According to MACE-MPA-0 (machine-learned potential), Co2 Mg2 N1 [P4/mmm, #123] (remark: not the ground state) has a B0 of 108 GPa.

At the MACE-MPA-0 (machine-learned potential) level, Al2 Ga1 Ge1 Ni4 [P4/mmm, #123] (1 + 1 superlattice) (remark: doubtful: it relaxed to a cell whose proportions differ from the given one's by over 8%) shows a B0 of 159 GPa.

In experiments on SnO2 (P42/mnm), the bulk modulus is 203 GPa (polycrystal, ultrasonic). At the LDA level, rutile tin dioxide shows a B0 of 195 GPa.

At the PET-OMAD-S (machine-learned potential) level, Ti2MoWSe2S2 [P3m1] (1 + 1 superlattice) shows a B0 of 166 GPa.

According to PET-OMat-S (machine-learned potential), Ni2SeS [P-3m1] (2 + 2 superlattice) has a B0 of 118 GPa.

At the MACE-MPA-0 (machine-learned potential) level, As1 Ge1 Mg1 P1 [I212121, #24] (1 + 1 superlattice) shows a B0 of 64 GPa.

At the PET-OMat-S (machine-learned potential) level, Mg1 N2 Sr1 Zn1 [P2/m, #10] (1 + 1 superlattice) shows a B0 of 100 GPa.

At the PBEsol level, LaThAg4 [P6/mmm] (2 + 2 superlattice) shows a B0 of 72 GPa.

According to MACE-MPA-0 (machine-learned potential), Co4 Pd1 [C2/m, #12] has a B0 of 184 GPa.

At the PET-OMat-S (machine-learned potential) level, Au2 Cs1 Rb1 Te2 [Pmm2, #25] (1 + 1 superlattice) (remark: doubtful: it relaxed to a cell whose proportions differ from the given one's by over 8%) shows a B0 of 10 GPa.

According to SevenNet-0 (machine-learned potential), Cd1 Mg1 O2 [P-4m2, #115] has a B0 of 102 GPa.

According to PBE, Al2 As1 Sb1 [P-4m2, #115] (1 + 1 superlattice) has a B0 of 57 GPa.

According to PET-OMAD-S (machine-learned potential), Ag4 Al1 Mg1 Sc2 [P4/mmm, #123] (1 + 1 superlattice) has a B0 of 87 GPa.

At the MACE-MPA-0 (machine-learned potential) level, Co1 Ge2 Ni1 Si2 [R-3m, #166] (2 + 2 superlattice) shows a B0 of 146 GPa.

At the PET-MAD-S 1.6 (machine-learned potential) level, Ge2 Ti1 Zr1 [Amm2, #38] shows a B0 of 109 GPa.

According to PET-MAD-S 1.6 (machine-learned potential), Mo2 N4 Ti1 Zr1 [Pmm2, #25] (1 + 1 superlattice) has a B0 of 244 GPa.